In4BAs3Sb2 (space group Cm) | vdW-DF-cx | calculated band gap 0.00 eV
Mn₄BC (space group I422) | PBEsol+DMFT | calculated band gap 0.00 eV
TaRuAgNi (space group Pmmm) | DFT-LDA | calculated band gap 0.00 eV
Li2O (space group P42/mnm) | r2SCAN meta-GGA | calculated band gap 4.21 eV [experiment: Li2O (Fm-3m): band gap = 8.0 eV]
AlInO₂Cl₂ (space group Pmm2) | DFT-LDA | calculated band gap 3.11 eV
GaAl3N4 (space group C2/m) | HSE06 hybrid DFT | calculated band gap 4.64 eV [experiment: GaAl3N4 (alloy, P63mc): band gap = 5.2 eV (film, doped, 295 K, photoluminescence)]
AlB₃N₄ (space group P4̄3m) | DD-RSH-CAM | calculated band gap 5.83 eV
monoclinic BaCO₃ (space group P2₁/m) | HSE06 hybrid DFT | calculated band gap 6.29 eV
ordered Cs₂S₀.₅Te₀.₅ (space group R3̄m) | GGA-PBEsol | calculated band gap 1.85 eV
Al₄P₂AsSb (space group Amm2), +0.75% biaxial strain in the (001) plane | HSE12 | calculated band gap 1.37 eV
SrPd₂Ga (space group R3̄m) | HSE06 hybrid DFT | calculated band gap 0.00 eV
Al₃P₂As (space group C222) | rSCAN | calculated band gap 1.68 eV
MgZn3S4 (space group P-4m2) | GW (G₀W₀@r2SCAN) | calculated band gap 3.93 eV [experiment: Zn0.75Mg0.25S (alloy, P63mc): band gap = 3.95 eV (film, 300 K, optical transmission)]
Pb₄SSe₂Te (space group R3m), -1.5% biaxial strain in the (11-20) plane | r2SCAN+SOC | calculated band gap 0.00 eV
ordered Sr₀.₅Ca₀.₅O₂ (space group P2/c) | HSE06 hybrid DFT | calculated band gap 5.19 eV
ordered ScTe₀.₅Se₁.₅ (space group P1), -4.5% biaxial strain in the (010) plane | HSE06 hybrid DFT | calculated band gap 0.83 eV